hexagonal Au2GaSr (space group P63/mmc, #194) | HSE06 | density of states within about 0.2 eV of the Fermi level: 0.384 states/eV per atom
tetragonal perovskite strontium hafnium oxide, Hf-site Ir (IrHf), 1 in 8 | PBEsol | net spin moment of the cell: 1 μB | largest spin moment on one atom: 0.497 μB
Ti5Co4Al (space group P4/mmm), (101) surface, 8.5 Å film | PBEsol | density of states within about 0.2 eV of the Fermi level: 1.021 states/eV per atom | spin polarisation near the Fermi level: 7.41 % | largest spin moment on one atom: 0.756 μB
hexagonal CuFe3Sc2(10-10) slab (space group P63/mmc, #194), 8.3 Å film | HSE06 | density of states within about 0.2 eV of the Fermi level: 0.400 states/eV per atom | spin polarisation near the Fermi level: -10.26 % | largest spin moment on one atom: 3.145 μB
Sr3LaPt8 (space group Cm) | r2SCAN+D3(BJ)+SOC | density of states within about 0.4 eV of the Fermi level: 0.567 states/eV per atom
VGeSb, (100) film, about 7 Å thick (on the ordered crystal's own axes), with Ti for the outermost V | HSE06 | density of states within about 0.2 eV of the Fermi level: 0.470 states/eV per atom
tetragonal F4Rb2V (space group I4/mmm, #139) | TM | largest spin moment on one atom: 0.890 μB
Y2SSe2 (space group Immm) | HSE06 | calculated band gap: 1.9 eV
TiNbCo2Si2 (space group Cm) | HSE06 | calculated band gap: 0.0 eV
tetragonal As2HfTi2Zr(100) slab (space group I4mm, #107), 5.6 Å film | HSE06 | work function: 3.7 eV
rhombohedral Ag6Ga8In (space group R-3, #148), neutral Ag-on-Ga antisite (AgGa) (9-fold site), 30-atom cell, from the pure elements | r2SCAN+rVV10 (remark: doubtful: it includes the strain energy of another functional's geometry) | formation energy: 0.0 eV
trigonal Bi2La3Se (space group P-3m1, #164) | PBEsol | bulk modulus: 59 GPa
Co2AgAl4 (space group R3m) | WC | density of states within about 0.2 eV of the Fermi level: 0.657 states/eV per atom | spin polarisation near the Fermi level: -33.10 % | largest spin moment on one atom: 0.944 μB
tetragonal TaTe4 (tantalum tetratelluride) (space group P4/mcc, #124) | r2SCAN | volume: 30 Å³ per atom; vs experiment: TaTe4 (P4cc): volume 28.89 Å³/atom (diffraction)
monoclinic As5Ga6InP2 (space group Cm, #8), neutral Ga vacancy (VGa) (site 1 of 6), 28-atom cell, from the pure elements | PBEsol+D3(BJ) (remark: doubtful: it includes the strain energy of another functional's geometry) | formation energy: 3.7 eV
orthorhombic HfPd6Zn5(010) slab (space group Cmmm, #65), 18.1 Å film | r2SCAN | mean distance to the nearest neighbour: 2.647 Å | distance between the film's outermost nuclei: 16.47 Å | shortest distance between two atoms: 2.616 Å
tetragonal RhTa (space group P4/nmm, #129) | PBEsol+SOC | density of states within about 0.2 eV of the Fermi level: 0.881 states/eV per atom
orthorhombic nickel monogermanide (space group Pnma, #62) | vdW-DF-cx (remark: doubtful: it includes the strain energy of another functional's geometry) | formation energy: -0.3 eV per atom
tetragonal Ba3O5V (space group I4/mcm, #140), neutral native Ba interstitial (Ba(i)), 36-atom cell, from the pure elements | WC (remark: doubtful: it includes the strain energy of another functional's geometry) | formation energy: 4.1 eV
trigonal HfPTi (space group P31m, #157), neutral Ti vacancy (VTi), 27-atom cell | EV93 | density of states within about 0.4 eV of the Fermi level: 0.575 states/eV per atom
LaNiP (space group P63/mmc) | rVV10 | density of states within about 0.4 eV of the Fermi level: 0.591 states/eV per atom
NaGdSe2 (space group R-3m), S substituting for Se, 7.14% S | PBEsol | net spin moment of the cell: 49 μB | largest spin moment on one atom: 6.936 μB
SrB2PtO6 (space group R-3), Ge substituting for B, 1 in 8 | PBEsol | net spin moment of the cell: 1 μB | largest spin moment on one atom: 0.508 μB
orthorhombic CdMgSSe (space group Pmc21, #26), S-site P (PS), 1 in 8 | r2SCANh | calculated widest gap near the Fermi level: 1.398 eV | calculated gap between filled and empty levels: 1.186 eV | net spin moment of the cell: 1 μB | largest spin moment on one atom: 0.471 μB